Cs2HfO3 [Cmcm], temperature: 300; Boltzmann equation in PET-MAD, on a structure that the potential relaxed and DFT didn't; proportion of lattice thermal conductivity due to interband phonon tunnelling at 300 K (Boltzmann transport, machine-learned interatomic potential): 13.60 %; τ_4ph⁻¹/τ_tot⁻¹ for heat-carrying phonons at T = 300 K (machine-learned potential, Boltzmann equation): 21.3 %; Λ_50 at 300 K (phonon BTE, MLIP): 3.2 nm; κ_lat (a axis, 300 K, MLIP-BTE): 0.71 W m-1 K-1; phononic thermal conductivity κ_ph parallel to the crystallographic b axis at 300 K from the BTE with a machine learning potential (MLP): 0.78 W m-1 K-1; c-axis κ_lat at 300 K from Boltzmann transport with a machine-learned force field: 2.60 W m-1 K-1
Al2Ge3O9 [P2/m], temperature: 300; Boltzmann equation in PET-MAD, on a structure that the potential relaxed and DFT didn't; proportion of lattice thermal conductivity due to interband phonon tunnelling at 300 K (Boltzmann transport, machine-learned interatomic potential): 2.68 %; τ_4ph⁻¹/τ_tot⁻¹ for heat-carrying phonons at T = 300 K (machine-learned potential, Boltzmann equation): 6.7 %; Λ_50 at 300 K (phonon BTE, MLIP): 20.6 nm; κ_lat (a axis, 300 K, MLIP-BTE): 7.47 W m-1 K-1; phononic thermal conductivity κ_ph parallel to the crystallographic b axis at 300 K from the BTE with a machine learning potential (MLP): 29.43 W m-1 K-1; c-axis κ_lat at 300 K from Boltzmann transport with a machine-learned force field: 11.63 W m-1 K-1
MgO [Fm-3m], temperature: 300; Boltzmann equation in PET-MAD, on a structure that the potential relaxed and DFT didn't; proportion of lattice thermal conductivity due to interband phonon tunnelling at 300 K (Boltzmann transport, machine-learned interatomic potential): 0.46 %; τ_4ph⁻¹/τ_tot⁻¹ for heat-carrying phonons at T = 300 K (machine-learned potential, Boltzmann equation): 10.2 %; Λ_50 at 300 K (phonon BTE, MLIP): 34.3 nm; κ_lat (a axis, 300 K, MLIP-BTE): 53.96 W m-1 K-1; phononic thermal conductivity κ_ph parallel to the crystallographic b axis at 300 K from the BTE with a machine learning potential (MLP): 53.96 W m-1 K-1; c-axis κ_lat at 300 K from Boltzmann transport with a machine-learned force field: 53.96 W m-1 K-1; vs lab value: thermal conductivity 37.7 W/(m K) (298 K), thermal conductivity 60 W/(m K) (295 K)
TiSn3O8 [Immm], temperature: 300; Boltzmann equation in PET-MAD, on a structure that the potential relaxed and DFT didn't; proportion of lattice thermal conductivity due to interband phonon tunnelling at 300 K (Boltzmann transport, machine-learned interatomic potential): 2.00 %; τ_4ph⁻¹/τ_tot⁻¹ for heat-carrying phonons at T = 300 K (machine-learned potential, Boltzmann equation): 4.0 %; Λ_50 at 300 K (phonon BTE, MLIP): 51.4 nm; κ_lat (a axis, 300 K, MLIP-BTE): 16.15 W m-1 K-1; phononic thermal conductivity κ_ph parallel to the crystallographic b axis at 300 K from the BTE with a machine learning potential (MLP): 19.92 W m-1 K-1; c-axis κ_lat at 300 K from Boltzmann transport with a machine-learned force field: 27.45 W m-1 K-1
ordered Rb0.5Na0.5In0.25Al0.75BiSb3 [Pm], temperature: 300; Boltzmann equation in PET-MAD, on a structure that the potential relaxed and DFT didn't; proportion of lattice thermal conductivity due to interband phonon tunnelling at 300 K (Boltzmann transport, machine-learned interatomic potential): 20.93 %; τ_4ph⁻¹/τ_tot⁻¹ for heat-carrying phonons at T = 300 K (machine-learned potential, Boltzmann equation): 20.9 %; Λ_50 at 300 K (phonon BTE, MLIP): 6.7 nm; κ_lat (a axis, 300 K, MLIP-BTE): 0.24 W m-1 K-1; phononic thermal conductivity κ_ph parallel to the crystallographic b axis at 300 K from the BTE with a machine learning potential (MLP): 0.92 W m-1 K-1; c-axis κ_lat at 300 K from Boltzmann transport with a machine-learned force field: 0.24 W m-1 K-1
IrSiP [Pmn21], temperature: 300; Boltzmann equation in PET-MAD, on a structure that the potential relaxed and DFT didn't; proportion of lattice thermal conductivity due to interband phonon tunnelling at 300 K (Boltzmann transport, machine-learned interatomic potential): 0.16 %; τ_4ph⁻¹/τ_tot⁻¹ for heat-carrying phonons at T = 300 K (machine-learned potential, Boltzmann equation): 2.7 %; Λ_50 at 300 K (phonon BTE, MLIP): 133.9 nm; κ_lat (a axis, 300 K, MLIP-BTE): 32.55 W m-1 K-1; phononic thermal conductivity κ_ph parallel to the crystallographic b axis at 300 K from the BTE with a machine learning potential (MLP): 33.69 W m-1 K-1; c-axis κ_lat at 300 K from Boltzmann transport with a machine-learned force field: 39.11 W m-1 K-1
Cu3TaTe3Se [R3m], temperature: 300; Boltzmann equation in PET-MAD, on a structure that the potential relaxed and DFT didn't; proportion of lattice thermal conductivity due to interband phonon tunnelling at 300 K (Boltzmann transport, machine-learned interatomic potential): 1.04 %; τ_4ph⁻¹/τ_tot⁻¹ for heat-carrying phonons at T = 300 K (machine-learned potential, Boltzmann equation): 11.0 %; Λ_50 at 300 K (phonon BTE, MLIP): 128.1 nm; κ_lat (a axis, 300 K, MLIP-BTE): 5.06 W m-1 K-1; phononic thermal conductivity κ_ph parallel to the crystallographic b axis at 300 K from the BTE with a machine learning potential (MLP): 5.06 W m-1 K-1; c-axis κ_lat at 300 K from Boltzmann transport with a machine-learned force field: 5.63 W m-1 K-1
TlScTe2 [P63/mmc], temperature: 300; Boltzmann equation in PET-MAD, on a structure that the potential relaxed and DFT didn't; proportion of lattice thermal conductivity due to interband phonon tunnelling at 300 K (Boltzmann transport, machine-learned interatomic potential): 5.83 %; τ_4ph⁻¹/τ_tot⁻¹ for heat-carrying phonons at T = 300 K (machine-learned potential, Boltzmann equation): 20.1 %; Λ_50 at 300 K (phonon BTE, MLIP): 14.9 nm; κ_lat (a axis, 300 K, MLIP-BTE): 1.36 W m-1 K-1; phononic thermal conductivity κ_ph parallel to the crystallographic b axis at 300 K from the BTE with a machine learning potential (MLP): 1.36 W m-1 K-1; c-axis κ_lat at 300 K from Boltzmann transport with a machine-learned force field: 0.65 W m-1 K-1
KSnN [P63mc], temperature: 300; Boltzmann equation in PET-MAD, on a structure that the potential relaxed and DFT didn't; proportion of lattice thermal conductivity due to interband phonon tunnelling at 300 K (Boltzmann transport, machine-learned interatomic potential): 0.00 %; τ_4ph⁻¹/τ_tot⁻¹ for heat-carrying phonons at T = 300 K (machine-learned potential, Boltzmann equation): 18.0 %; Λ_50 at 300 K (phonon BTE, MLIP): 30.6 nm; κ_lat (a axis, 300 K, MLIP-BTE): 18.55 W m-1 K-1; phononic thermal conductivity κ_ph parallel to the crystallographic b axis at 300 K from the BTE with a machine learning potential (MLP): 18.55 W m-1 K-1; c-axis κ_lat at 300 K from Boltzmann transport with a machine-learned force field: 2.95 W m-1 K-1
ordered Ba0.75Sr0.25CeAs2 [R-3m], temperature: 300; Boltzmann equation in PET-OMat, on a structure that the potential relaxed and DFT didn't; proportion of lattice thermal conductivity due to interband phonon tunnelling at 300 K (Boltzmann transport, machine-learned interatomic potential): 4.93 %; τ_4ph⁻¹/τ_tot⁻¹ for heat-carrying phonons at T = 300 K (machine-learned potential, Boltzmann equation): 11.4 %; Λ_50 at 300 K (phonon BTE, MLIP): 30.7 nm; κ_lat (a axis, 300 K, MLIP-BTE): 4.74 W m-1 K-1; phononic thermal conductivity κ_ph parallel to the crystallographic b axis at 300 K from the BTE with a machine learning potential (MLP): 4.74 W m-1 K-1; c-axis κ_lat at 300 K from Boltzmann transport with a machine-learned force field: 5.97 W m-1 K-1
V4O9 [P-6c2], temperature: 300; Boltzmann equation in PET-OMat, on a structure that the potential relaxed and DFT didn't; proportion of lattice thermal conductivity due to interband phonon tunnelling at 300 K (Boltzmann transport, machine-learned interatomic potential): 32.87 %; τ_4ph⁻¹/τ_tot⁻¹ for heat-carrying phonons at T = 300 K (machine-learned potential, Boltzmann equation): 24.0 %; Λ_50 at 300 K (phonon BTE, MLIP): 5.2 nm; κ_lat (a axis, 300 K, MLIP-BTE): 1.04 W m-1 K-1; phononic thermal conductivity κ_ph parallel to the crystallographic b axis at 300 K from the BTE with a machine learning potential (MLP): 1.04 W m-1 K-1; c-axis κ_lat at 300 K from Boltzmann transport with a machine-learned force field: 2.20 W m-1 K-1
Ba4Al6WO16 [I-4m2], temperature: 300; Boltzmann equation in PET-MAD, on a structure that the potential relaxed and DFT didn't; proportion of lattice thermal conductivity due to interband phonon tunnelling at 300 K (Boltzmann transport, machine-learned interatomic potential): 25.91 %; τ_4ph⁻¹/τ_tot⁻¹ for heat-carrying phonons at T = 300 K (machine-learned potential, Boltzmann equation): 8.3 %; Λ_50 at 300 K (phonon BTE, MLIP): 3.3 nm; κ_lat (a axis, 300 K, MLIP-BTE): 1.98 W m-1 K-1; phononic thermal conductivity κ_ph parallel to the crystallographic b axis at 300 K from the BTE with a machine learning potential (MLP): 1.98 W m-1 K-1; c-axis κ_lat at 300 K from Boltzmann transport with a machine-learned force field: 1.90 W m-1 K-1
ordered AgGa0.5Al0.5Te2 [I-42m], temperature: 300; Boltzmann equation in PET-MAD, on a structure that the potential relaxed and DFT didn't; proportion of lattice thermal conductivity due to interband phonon tunnelling at 300 K (Boltzmann transport, machine-learned interatomic potential): 2.77 %; τ_4ph⁻¹/τ_tot⁻¹ for heat-carrying phonons at T = 300 K (machine-learned potential, Boltzmann equation): 20.6 %; Λ_50 at 300 K (phonon BTE, MLIP): 59.2 nm; κ_lat (a axis, 300 K, MLIP-BTE): 3.18 W m-1 K-1; phononic thermal conductivity κ_ph parallel to the crystallographic b axis at 300 K from the BTE with a machine learning potential (MLP): 3.18 W m-1 K-1; c-axis κ_lat at 300 K from Boltzmann transport with a machine-learned force field: 2.42 W m-1 K-1
Mg2WMo2O8 [Cmc21], temperature: 300; Boltzmann equation in PET-MAD, on a structure that the potential relaxed and DFT didn't; proportion of lattice thermal conductivity due to interband phonon tunnelling at 300 K (Boltzmann transport, machine-learned interatomic potential): 2.01 %; τ_4ph⁻¹/τ_tot⁻¹ for heat-carrying phonons at T = 300 K (machine-learned potential, Boltzmann equation): 2.6 %; Λ_50 at 300 K (phonon BTE, MLIP): 83.2 nm; κ_lat (a axis, 300 K, MLIP-BTE): 17.35 W m-1 K-1; phononic thermal conductivity κ_ph parallel to the crystallographic b axis at 300 K from the BTE with a machine learning potential (MLP): 18.52 W m-1 K-1; c-axis κ_lat at 300 K from Boltzmann transport with a machine-learned force field: 8.58 W m-1 K-1
Ba6Ni5O15 [R32], temperature: 300; Boltzmann equation in PET-OMat, on a structure that the potential relaxed and DFT didn't; proportion of lattice thermal conductivity due to interband phonon tunnelling at 300 K (Boltzmann transport, machine-learned interatomic potential): 27.71 %; τ_4ph⁻¹/τ_tot⁻¹ for heat-carrying phonons at T = 300 K (machine-learned potential, Boltzmann equation): 6.2 %; Λ_50 at 300 K (phonon BTE, MLIP): 21.8 nm; κ_lat (a axis, 300 K, MLIP-BTE): 1.26 W m-1 K-1; phononic thermal conductivity κ_ph parallel to the crystallographic b axis at 300 K from the BTE with a machine learning potential (MLP): 1.26 W m-1 K-1; c-axis κ_lat at 300 K from Boltzmann transport with a machine-learned force field: 1.82 W m-1 K-1